Calculated properties

Within DFT-PBEsol, MoCo4Al5 [P4/mmm] (-3% biaxial strain parallel to (100)) is found to have a strain energy E_s of 14.95 meV atom⁻¹ and an average in-plane stress (σ_xx + σ_yy)/2 (tensile > 0) of -6.389 GPa. Within DFT (LDA), Te [R-3] (at 2 GPa) is found to have a mean atomic volume of 30 Å3/atom. Experimentally, Te (P3121) at ambient pressure has a volume of 33.99 Å³/atom (diffraction).